Simulation summary

SrPd2As2 (space group I4/mmm), +2% biaxial strain in the (001) plane | DFT-r2SCAN | average volume per atom 20.3 Å3/atom
NiVAs2 (space group Pmn21) | CHGNet 0.3.0 (machine-learned potential) (remark: doubtful: it relaxed to a cell whose proportions differ from the given one's by over 8%) | average volume per atom 15.0 Å3/atom
Cu | MS2 | average volume per atom 11.3 Å3/atom; vs measured: volume = 11.49 Å³/atom (180 K, diffraction)
tau-boride Ni21B6Sb2 | DFT-PBE | average volume per atom 10.2 Å3/atom; vs measured: volume = 10.22 Å³/atom (diffraction)
CdMnSeTe (space group Cm, No. 8) | DFT-PBEsol | average volume per atom 28.6 Å3/atom
PtSi (space group P63mc, No. 186) | DFT-PBE | average volume per atom 19.6 Å3/atom; vs measured: PtSi (Pnma): volume = 14.79 Å³/atom (diffraction)
cubic SrVO3 (space group Pm-3m), spins alternating (110) planes | DFT-PBE | average volume per atom 11.5 Å3/atom; vs measured: SrVO3 (Pm-3m): volume = 11.35 Å³/atom (diffraction)
ordered AlP0.5As0.5 (space group P-4m2, No. 115) | RPBE+D3+SOC | average volume per atom 21.8 Å3/atom